1. Ba$_{2}$InUS$_{6}$ (P2$_{1}$/c, no. 14): DFT-r2SCAN heat of formation -1.78 eV/atom
2. Ac5HgCI (I4mm): DFT-r2SCAN (remark: the magnetic order is undecided) net spin moment 0.08 μB per atom
3. LaGaN$_{2}$ (P2$_{1}$2$_{1}$2$_{1}$, no. 19): r²SCAN, of the electrons alone, at long wavelengths birefringence 0.172, refraction index 2.753
4. Hf2TiN3 (I4/mmm): Eliashberg theory (on r²SCAN's linear response, with PBEsol's spin-orbit correction) Sommerfeld coefficient γ (r2SCAN, SOC-corrected where applicable) 9.83 mJ/(mol K²), superconducting transition temperature from anisotropic Eliashberg theory in r2SCAN, including any correction for spin-orbit coupling 17.4 K, total EPC strength 1.05, r2SCAN superconducting transition temperature from isotropic Eliashberg theory including any spin-orbit correction 13.5 K, superconducting gap variation across the Fermi surface (r2SCAN, SOC-corrected where applicable) 107 %, intrinsic London penetration depth from r²SCAN, with any correction for spin-orbit coupling 41 nm
5. zincblende MgS: DD-r²SCANH E$_{g}$^dir − E$_{g}$ (DD-r2SCANH) 0.00 eV
6. orthorhombic MoRuP: DFT-r2SCAN net spin moment 0.00 μB per atom
7. HgGe$_{3}$Si$_{4}$As$_{2}$ (C2, no. 5): r²SCAN+rVV10 bulk modulus K 77 GPa
8. Ca6FeN5 (Pbcm): DFT-r2SCAN V/N 17.0 Å³/atom
9. TlInGaI3 (P21/m), (110) surface: r²SCAN+rVV10 surface energy σ 0.26 J m-2
10. VFeSi$_{4}$ (P6$_{2}$22, no. 180): DFT-r2SCAN calculated band gap 0.00 eV
11. CrVO$_{4}$ (C2/m, no. 12): r²SCAN+U V/N 11.3 Å³/atom [experiment: CrVO4 (Cmcm): volume = 11.38 Å³/atom (diffraction)]
12. YRuGeH (P4/nmm, no. 129): DFT-r2SCAN transport spin polarisation P$_{t}$ (negative for minority spin) 0.00 %, minimum plasma frequency over all directions 1.68 eV, largest principal value of the plasma frequency tensor 3.23 eV, bulk resistivity times mean free path, ρ$_{0λ}$ 23.4 10⁻¹⁶ Ω m², ρ × λ (best axis) 17.8 10⁻¹⁶ Ω m², worst-axis ρλ product 63.9 10⁻¹⁶ Ω m²